La4Mg7Ge6 (C2/m): calculated and measured properties

Volume
- calculated, DFT-PBEsol: 23.21 Å³/atom
- calculated, DFT (r2SCAN): 23.85 Å³/atom
- measured: 23.76 Å³/atom (296 K, diffraction)